{"formula": "Co2CuAl intermetallic", "sg": "P4/mmm, no. 123", "xc": "PBE", "remark": "without LO-TO splitting", "top zone-centre optical mode [cm⁻¹]": 318}
{"formula": "zinc oxide", "sg": "P4_2/mmc, no. 131", "expt.": "ZnO (P63mc): highest zone-centre phonon = 552 cm⁻¹ (the silent B1 mode, at 10 K, by inelastic neutron scattering, on a single crystal)", "xc": "LDA", "remark": "without LO-TO splitting", "top zone-centre optical mode [cm⁻¹]": 663}
{"formula": "GaAlAsSb", "sg": "P3m1", "case": "+1.6% biaxial strain in the (0001) plane, other dimensions held", "xc": "PBE", "remark": "without LO-TO splitting", "top zone-centre optical mode [cm⁻¹]": 298}
{"formula": "Au3CuSn4 intermetallic", "sg": "P-3m1, no. 164", "xc": "PET-OMat-S (machine-learned potential)", "remark": "without LO-TO splitting", "top zone-centre optical mode [cm⁻¹]": 205}
{"formula": "HgZnS2", "sg": "P63mc", "xc": "PET-OMAD-S (machine-learned potential)", "remark": "without LO-TO splitting", "top zone-centre optical mode [cm⁻¹]": 327}
{"formula": "hcp magnesium", "sg": "P6_3/mmc, no. 194", "case": "+2.25% uniaxial strain along [11-20]", "expt.": "unstrained Mg (hcp, P63/mmc): highest zone-centre phonon = 7.23 THz (290 K, Γ3+ mode, from force-constant fit to measured phonon data)", "xc": "LAK", "remark": "without LO-TO splitting", "top zone-centre optical mode [cm⁻¹]": 271}
{"formula": "ordered GaP0.8As0.2", "sg": "R3m, no. 160", "xc": "SevenNet-l3i5 (machine-learned potential)", "remark": "without LO-TO splitting", "top zone-centre optical mode [cm⁻¹]": 341}
{"formula": "Li2 Nb1 O6 Sb1", "sg": "R-3, no. 148", "xc": "MACE-MPA-0 (machine-learned potential)", "remark": "without LO-TO splitting", "top zone-centre optical mode [cm⁻¹]": 802}
{"formula": "PtS2", "sg": "P-3m1", "case": "+3% uniaxial strain along [1-100]", "expt.": "PtS2 (P-3m1): highest zone-centre phonon = 343 cm⁻¹ (film, Raman)", "xc": "optB88-vdW", "remark": "without LO-TO splitting", "top zone-centre optical mode [cm⁻¹]": 333}
{"formula": "Cd3 S2 Te1", "sg": "P3m1, no. 156", "case": "-1% biaxial strain in the (0001) plane", "xc": "PBE", "remark": "without LO-TO splitting", "top zone-centre optical mode [cm⁻¹]": 275}
{"formula": "ordered CdSe0.5Te0.5", "sg": "R3m, no. 160", "xc": "Stillinger-Weber (force field)", "remark": "without LO-TO splitting", "top zone-centre optical mode [cm⁻¹]": 242}
{"formula": "CsCl-type AuMg", "case": "+3.6% uniaxial strain along [001], other dimensions held", "xc": "PET-OMat-S (machine-learned potential)", "remark": "without LO-TO splitting", "top zone-centre optical mode [cm⁻¹]": 174}